We ran DFT (r2SCAN) on trigonal Be2Al3PN6 (P31m) and found that its elastic shear modulus is 137 GPa and its elastic modulus (E) is 337 GPa.
As measured, BaBiO3 (C2/m) has a volume of 16.35 Å³/atom (diffraction). We ran DFT-PBEsol on orthorhombic BaBiO3 (Pnma) and found that its average volume per atom is 17 A^3/atom.
We ran r2SCAN+rVV10 on rhombohedral CdSn4Te5 (R-3m) and found that its average volume per atom is 31 A^3/atom.
We ran DFT (r2SCAN) on Ca3AgSi3 (Imm2) and found that its elastic shear modulus is 33 GPa and its elastic modulus (E) is 84 GPa.
When orthorhombic CoSb3 (Pnnm) is calculated with DFT (r2SCAN), the magnetic moment is 0.0 μB per atom.
We ran DFT (r2SCAN) on rhombohedral Mg2Ni3Ga (R-3m) and found that its elastic shear modulus is 70 GPa and its elastic modulus (E) is 178 GPa.
When hexagonal AlTe (P6_3/mmc) is calculated with DD-RSH-CAM with spin-orbit coupling, the computed bandgap difference (lowest direct − fundamental, DD-RSH-CAM) is 1.07 eV.
When the (0001) surface of rhombohedral K2Bi(BO3)(CO3) (R-3m) (against: Si) is calculated with HSE06, as a correction to r2SCAN+rVV10, the HSE06 depth of the valence band maximum below the vacuum level is 4.78 eV and the HSE06 electron affinity is 0.26 eV.
We ran the study of adsorption in HSE06+D4 (starting from r2SCAN's structures) on the (111) surface of NiB (Cmcm) and found that its hydrogen adsorption energy E_ads at the HSE06-D4 level is -0.54 eV, its adsorption energy E_ads of CO calculated using HSE06 with the D4 dispersion correction is -1.41 eV and its difference in adsorption energies (H minus CO) at the HSE06-D4 level is 0.87 eV.
When Bi6MgO4(PO4)4 (P-1) is calculated with hybrid DFT (HSE06), the computed minimum direct band gap is 4.92 eV, the mass per unit volume is 6.72 g cm⁻³ and the decomposition energy ΔEd (compound minus competing phases) is 7 meV atom⁻¹.
We ran r2SCAN+rVV10 on cubic MgPdTe (F-43m) and found that its mass per unit volume is 6.75 g cm⁻³, its decomposition energy ΔEd (compound minus competing phases) is 28 meV atom⁻¹, its cohesive energy Ec is 3.66 eV per atom and its density of states at the Fermi level is 0.03 per eV per atom.
When CsRu2O6 (Fd-3m) is calculated with DFT (r2SCAN), the maximum local moment m_max is 1.03 Bohr magnetons, the magnetization is 0.00 T, the magnitude of the spin polarisation P at the Fermi energy is 0.00 % and the energy gain of the FM state over the most stable alternative spin configuration is -45 meV per magnetic atom.
When the (121) surface of orthorhombic Y5Rh4 (Pnma) is calculated with DFT (r2SCAN), the E_surf is 1.3 J/m2.
When a neutral vacancy on the O sublattice in β-AgAlO2 (O-rich) is calculated with DFT (r2SCAN), the formation energy is 4.5 eV.
When trigonal Rb2Ba2Mn3TeO12 (P-3m1) is calculated with r2SCAN+U, the magnetic moment is 0.0 μB per atom.
When tetragonal Na2CaBr4 (I4/mmm) is calculated with r2SCAN+rVV10, the computed minimum direct band gap is 5.19 eV.
When tetragonal Pt3Sn (I4/mmm) is calculated with DFT (r2SCAN), the computed bandgap is 0.0 eV.
When tetragonal CsY3Ru8Ge4Si2As2 (P4/mmm) is calculated with DFT (r2SCAN), the average volume per atom is 19 A^3/atom.
When tetragonal ZrNi4As2 (P4_2/mnm) is calculated with DFT (LDA), the bulk modulus B is 209 GPa.
We ran r2SCAN+rVV10 on orthorhombic ScInSe3 (Cmc2_1) and found that its average volume per atom is 27 A^3/atom.
When rhombohedral Tl3BaCdTa3O14 (R-3m) is calculated with DFT-PBEsol, the mass per unit volume is 9.13 g cm⁻³ and the decomposition energy ΔEd (compound minus competing phases) is 36 meV atom⁻¹.
As measured, WSeS (alloy, P63/mmc) has an optical gap of 1.77 eV (1 layer, micro-photoluminescence peak). When WSeS (Pm) is calculated with hybrid DFT (HSE06), the computed minimum direct band gap is 1.91 eV.
We ran DFT (r2SCAN) on Sc2Ga4O9 (P-3c1) and found that its magnetic moment is 0.0 μB per atom.
We ran DFT (r2SCAN) on the (110) surface of triclinic Pb16HgZr15O48 (P1) and found that its E_surf is 0.8 J/m2.